First-principles data

DFT (r2SCAN) gives Cd2Si2As3P (space group C2) a K_0 of 72 GPa.
DFT (r2SCAN) gives Ra2GeO4 (space group Pnma) a K_0 of 67 GPa.
r2SCAN+rVV10 predicts that PbSrS2 (space group P4/mmm) has a K_0 of 57 GPa.
DFT (r2SCAN) predicts that B2 NiMn (space group Pm-3m) has a K_0 of 151 GPa.
DFT (r2SCAN) gives Ru3NbTa2 (space group Pmma) a K_0 of 262 GPa.
DFT (PBEsol) gives MoB2 (space group R-3m) a K_0 of 318 GPa. As measured, MoB2 (P6/mmm) has a bulk modulus of 317 GPa (powder, synchrotron XRD in a diamond anvil cell to 32.1 GPa).
r2SCAN+rVV10 gives Bi3In (space group R-3m) a K_0 of 52 GPa.
DFT (r2SCAN) gives Cr2CaO7 (space group P21) a K_0 of 13 GPa.
DFT (r2SCAN) gives Co2ZrHfSb2 (space group P-4m2) a K_0 of 149 GPa.
DFT (r2SCAN) predicts that TiHfZn2N4 (space group Pmn21) has a K_0 of 164 GPa.
r2SCAN+rVV10 predicts that ternary skutterudite Ge3Ir2Se3 has a K_0 of 125 GPa.
DFT (r2SCAN) predicts that Mo3Ta3N4 (space group P4mm) has a K_0 of 331 GPa.
DFT (r2SCAN) gives Li2CuTaS4 (space group P-42m) a K_0 of 17 GPa.
DFT (r2SCAN) gives CaCuTeF (space group P4/nmm) a K_0 of 63 GPa.
DFT (r2SCAN) gives ScMn4Co8Ga3 (space group Pm-3m) a K_0 of 139 GPa.
DFT (r2SCAN) predicts that Hf5Si3 (space group I4/mcm) has a K_0 of 145 GPa.
r2SCAN+U gives CuTlO (space group C2/c) a K_0 of 15 GPa.
r2SCAN+rVV10 predicts that Pb3GeTe3S (space group R3m) has a K_0 of 32 GPa.
DFT (r2SCAN) predicts that NiHo2BaO5 (space group Immm) has a K_0 of 152 GPa.
r2SCAN+U gives VPrO4 (space group I41/amd) a K_0 of 124 GPa.
DFT (r2SCAN) predicts that Al2CdO4 (space group R-3) has a K_0 of 125 GPa.
DFT (r2SCAN) predicts that SnNi (space group P63/mmc) has a K_0 of 126 GPa.
DFT (PBEsol) gives Co2P (space group Fm-3m) a K_0 of 249 GPa.
DFT (r2SCAN) gives HfO2 (space group Pbcn) a K_0 of 191 GPa. Experimentally, HfO2 (PbCl2 type, Pnma) has a bulk modulus of 340 GPa.